Computed values

DFT-LDA run on tetragonal ScIn2AlN4 (P4mm, tetragonal) finished: calculated smallest direct gap = 0.693 eV
PBE+D3(BJ) run on triclinic vanadia (P-1, triclinic) finished: calculated smallest direct gap = 1.918 eV; vs experimental value: V2O5 (Pmmn): smallest direct gap 2.3 eV (powder, diffuse reflectance)
revPBE run on trigonal MgZnTe2 (P3m1, trigonal) finished: calculated smallest direct gap = 1.502 eV
HSE06@PBE run on NaBeAs (P63/mmc) finished: calculated smallest direct gap = 2.037 eV
HSE06@PBE run on rocksalt cadmium(II) sulfide (Fm-3m, cubic) finished: calculated smallest direct gap = 2.883 eV; vs experimental value: CdS (hexagonal, P63mc): band gap 2.42 eV
HSE06@PBE run on rhombohedral KO3I (R3m, rhombohedral) finished: calculated smallest direct gap = 3.539 eV; vs experimental value: KO3I (P1): optical gap 4.02 eV (single crystal, 298 K, optical absorption edge)
revTPSS run on tetragonal InGa4As5 (I-4, tetragonal) finished: calculated smallest direct gap = 0.415 eV; vs experimental value: Ga0.8In0.2As (alloy, F-43m): band gap 1.13 eV (film, 300 K, direct; epitaxial single crystal on (100) GaAs, n = 1e17-1e18 cm-3, electroreflectance)
HSE06@PBE run on Cs2Pb2Cl3Br3 (P4mm) finished: calculated smallest direct gap = 2.325 eV; vs experimental value: CsPbBr1.5Cl1.5 (alloy, Pnma): band gap 2.6 eV (diffuse reflectance)
SCAN run on orthorhombic hafnium zirconate (Cmmm, orthorhombic) finished: calculated smallest direct gap = 4.106 eV
r²SCAN run on HfZr2TiO8 (C222), -2% uniaxial strain along [100] finished: calculated smallest direct gap = 3.481 eV
GGA-PBEsol run on TiO2 (P63/mmc) finished: calculated smallest direct gap = 3.322 eV; vs experimental value: TiO2 (anatase, I41/amd): smallest direct gap 3.5 eV
HSE06@PBE run on orthorhombic NaZnHF2 (Pmmm, orthorhombic) finished: calculated smallest direct gap = 5.990 eV
GGA-PBEsol run on GeBi2Te4, sheet (remark: doubtful) finished: calculated smallest direct gap = 1.170 eV
HSE06@PBE run on rhombohedral In6WO12 (R-3, rhombohedral), +2% strain along [11-20], no Poisson relaxation finished: calculated smallest direct gap = 3.539 eV
r²SCAN run on post-perovskite CaPtO3, at 4 gigapascals finished: calculated smallest direct gap = 1.666 eV
r²SCAN run on wurtzite SiGe (P63mc, hexagonal), uniaxially strained by +2% along [1-100] finished: calculated smallest direct gap = 0.510 eV
HSE06@PBE run on beta-PbO (Pbcm), +4.5% shear strain between [001] and [100] finished: calculated smallest direct gap = 3.051 eV; vs experimental value: unstrained PbO (P4/nmm): smallest direct gap 2.84 eV (300 K, optical absorption)
HSE06@PBE run on P2Se3 (Pnma) finished: calculated smallest direct gap = 1.226 eV
GGA-PBEsol run on trigonal magnesium germanium nitride (P3m1, trigonal), under biaxial strain of +1% in the (0001) plane, other dimensions fixed (remark: doubtful: the gap is so narrow that the bands may be crossed or inverted) finished: calculated smallest direct gap = 0.082 eV; vs experimental value: MgGeN2 (Pna21): band gap 4.28 eV (film, optical transmittance)
GGA-PBEsol run on trigonal GaAl2Sb3 (P3m1, trigonal), (10-10)-plane biaxial strain: +2.4% finished: calculated smallest direct gap = 0.226 eV
DFT-LDA run on rhombohedral AlInO3 (R3c, rhombohedral), uniaxially strained by -3% along [11-20] finished: calculated smallest direct gap = 2.624 eV
HSE06@PBE run on trigonal Y3AlN4 (P3m1, trigonal) finished: calculated smallest direct gap = 3.126 eV
HSE06@PBE run on monoclinic Hg4SbB3O10 (Cm, monoclinic) finished: calculated smallest direct gap = 2.985 eV
GGA-PBE run on tetragonal Al3As2Sb (I-4m2, tetragonal), uniaxially strained by -0.75% along [001] finished: calculated smallest direct gap = 1.121 eV
HSE06@PBE run on trigonal Ga5AlSb6 (P3m1, trigonal) finished: calculated smallest direct gap = 0.717 eV
HSEsol run on In3AlAs4 (P3m1) finished: calculated smallest direct gap = 0.809 eV
HSE run on K2SnCl6 (Fm-3m) finished: calculated smallest direct gap = 3.633 eV
HSE06@PBE run on monoclinic Y2In3BN6 (Cm, monoclinic) finished: calculated smallest direct gap = 1.285 eV
HSE run on hexagonal lithium iodate, uniaxially strained by +3% along [0001] finished: calculated smallest direct gap = 5.002 eV
PBE0 run on orthorhombic Ag2HfMoF12 (Cmmm, orthorhombic) (remark: doubtful: the step to a band edge, which was taken from another method's bands, may not hold here) finished: calculated smallest direct gap = 1.431 eV
GLLB-SC run on monoclinic In2SiGeO7 (Cm, monoclinic), uniaxially strained by +1.6% along [001] finished: calculated smallest direct gap = 4.949 eV
r2SCAN+rVV10 run on hexagonal bismuth tellurium bromide (P63mc, hexagonal) finished: calculated smallest direct gap = 1.433 eV; vs experimental value: BiTeBr (P3m1): smallest direct gap 0.5 eV (295 K, absorption edge)